With PBEsol, we obtain for Al5GaNP3As2 (Pm) an elastic Debye temperature of 459.7 K. With r2SCAN, we obtain for hexagonal CuLaPb (P63mc, #186) (+1.5% biaxial strain parallel to (10-10)) a lattice constant c of 8.108 Å, a density of 8.744 g/cm³, a mean distance to the nearest neighbour of 2.878 Å, a shortest distance from Cu to its first shell of neighbours of 2.749 Å, a longest distance from Cu to its first shell of neighbours of 3.497 Å and a strain normal to the (10-10) plane of -1.100 %. With PBEsol, we obtain for rhombohedral GeIn2O6Pt (R3, #146) (uniaxial strain ε = +1.2% along [0001]) an energy relative to the unstrained cell of 0.462 meV/atom and a uniaxial stress, positive in tension of 1.185 GPa. In experiments on CaAg (Cmcm), the volume is 27.05 Å³/atom (diffraction). With LDA, we obtain for CaAg (Pm-3m) a volume of 23 Å³ per atom. With SevenNet-l3i5 (machine-learned potential), we obtain for monoclinic Cd2O8Sn3 (C2/m, #12) a bulk modulus of 100 GPa. Experiment gives Mg2As2O7 (C2/m) a = 6.567, b = 8.524, c = 4.739 Å (X-ray diffraction, on the paper's own axes) and a density of 3.982 g/cm³ (thortveitite type, directly measured density). With r2SCAN, we obtain for thortveitite-type magnesium pyroarsenate a lattice constant a of 6.530 Å, a lattice constant b of 8.537 Å, a lattice constant c of 4.783 Å, a density of 3.971 g/cm³, a mean distance to the nearest neighbour of 1.752 Å and a β of the conventional cell of 103.2 °. Calculations on cubic FeMgMnV (P-43m, #215) with PBEsol (remark: doubtful) yield a density of states within about 0.4 eV of the Fermi level of 0.940 states/eV per atom, a spin polarisation near the Fermi level of -48.53 %, a shear modulus (Hill average) of 73.95 GPa, a Young's modulus (Hill average) of 185.4 GPa, a highest zone-centre vibration of the computed cell of 357.5 cm⁻¹ and a largest spin moment on one atom of 1.589 μB. Calculations on monoclinic Ag2Ca2Ni7Zn (Pm, #6) with r2SCAN yield a density of 7.590 g/cm³, a mean distance to the nearest neighbour of 2.575 Å, a lattice constant a of 4.925 Å, a lattice constant b of 4.925 Å, a lattice constant c of 6.964 Å and a β of the conventional cell of 90.13 °. With rev-vdW-DF2, we obtain for orthorhombic tungsten disilicide (Pnma, #62) (-0.8% biaxial strain parallel to (001)) a density of states within about 0.4 eV of the Fermi level of 0.105 states/eV per atom. With PBEsol, we obtain for orthorhombic C2Ni2Y (Fddd, #70) a lowest optical phonon at the zone centre (negative if imaginary) of 38.39 cm⁻¹. With HSE06, we obtain for rhombohedral F6TlU (R-3, #148) a volume of 20 Å³ per atom. With MS1, we obtain for trigonal BiBrPo (P3m1, #156) a median energy of the optical transitions of 3.060 eV. With r2SCAN, we obtain for Ga3B2P2Sb3 (I-4m2) a density of 5.199 g/cm³, a mean distance to the nearest neighbour of 2.326 Å, a lattice constant a of 3.858 Å, a lattice constant c of 28.23 Å and a mean distance from the B site to its 4 nearest neighbours of 2.257 Å. Calculations on orthorhombic Ca3GdNP2 (Immm, #71) with r2SCAN yield a magnetic moment of 1.0 μB per atom. With HSE12s, we obtain for C14 Co3Mo2Si a theoretical band gap of 0.0 eV. With WC, we obtain for Pt2Ni3Si4 (P3m1) (remark: doubtful: it includes the strain energy of another functional's geometry) a formation energy of -0.4 eV per atom. With PBEsol, we obtain for orthorhombic ordered Sn0.25Ge0.75Se0.75Te0.25 (Amm2, #38) (-1% biaxial strain parallel to (100)) a theoretical band gap of 0.0 eV. Calculations on orthorhombic AsGa4Te3 (Cmmm, #65) with PET-OMAD-S (machine-learned potential) yield a bulk modulus of 60 GPa. Calculations on monoclinic Cs2HKO8Se2 (C2/m, #12) with r2SCAN+D3(BJ)-ATM (remark: doubtful) yield a hole mass (harmonic mean over directions) of 5.472 m_e. With HSE06, we obtain for Zr2Ir2SnAl (P-6m2) (on the lattice of Zr2Ir2GaAl) a density of states within about 0.2 eV of the Fermi level of 0.433 states/eV per atom. Calculations on trigonal Hg6S5Te (P31m, #157) with PBEsol yield a shear modulus (Hill average) of 14.81 GPa, a Young's modulus (Hill average) of 40.79 GPa, an elastic constant C11 of 76.06 GPa, an elastic constant C12 of 47.93 GPa, an elastic constant C13 of 40.86 GPa and an elastic constant C33 of 88.99 GPa. With HSE06, we obtain for tetragonal AlFe2Ti (P4/mmm, #123) (remark: doubtful) a largest spin moment on one atom of 2.200 μB. Calculations on orthorhombic Fe2MnNi7Pd2 (Pmm2, #25) (+3% biaxial strain in (001), no Poisson relaxation) with PBEsol yield a mean distance to the nearest neighbour of 2.531 Å, a shortest distance from Pd to its first shell of neighbours of 2.585 Å and a longest distance from Pd to its first shell of neighbours of 2.628 Å. Calculations on tetragonal Fe3Mn2Ni2 (I4mm, #107) with MACE-MPA-0 (machine-learned potential) yield a formation energy of 0.0 eV per atom. Experiment gives Sc0.2Al0.8N (alloy, P63mc) a static permittivity of 14.7 (film, along c, capacitance-voltage at 500 kHz). With PBEsol, we obtain for ScAl4N5 (Imm2) a static dielectric constant of 10. Calculations on tetragonal NiP2Si (P-4m2, #115) (+1% biaxial strain parallel to (001)) with r2SCAN yield a lattice constant a of 3.506 Å, a lattice constant c of 5.460 Å, a density of 3.679 g/cm³, a mean distance to the nearest neighbour of 2.207 Å, a shortest distance from Ni to its first shell of neighbours of 2.193 Å and a longest distance from Ni to its first shell of neighbours of 2.193 Å. Calculations on rhombohedral ordered GeS0.5Te0.5 (R3m, #160) with optB88-vdW (remark: without LO-TO splitting) yield a highest zone-center phonon of 220 cm⁻¹. Calculations on monoclinic ordered Ta0.5Nb0.5As0.5P0.5 (Cm, #8) (strained +1.5% in shear between [100] and [010]) with SCAN yield a theoretical band gap of 0.0 eV. With HSE06, we obtain for orthorhombic CuLa2N3 (Immm, #71) (+1.2% biaxial strain parallel to (100)) a density of states within about 0.2 eV of the Fermi level of 0.277 states/eV per atom, a spin polarisation near the Fermi level of -56.84 %, a largest spin moment on one atom of 0.087 μB and a mean in-plane stress, positive in tension of 3.690 GPa. With LDA, we obtain for Ca4Zr3O10 (I4/mmm) (on the lattice of Sr4Zr3O10) a theoretical band gap of 3.0 eV. When CdS (phase not stated) is measured, the hole mass is 0.81 m_e (1.7 K, cyclotron resonance). Calculations on hexagonal cadmium(II) sulfide (P63mc, #186) with GLLB-SC yield a hole mass (harmonic mean over directions) of 0.408 m_e. With HSE03, we obtain for orthorhombic Co2Fe3MnPt4 (Pmm2, #25) a magnetic moment of 2.0 μB per atom.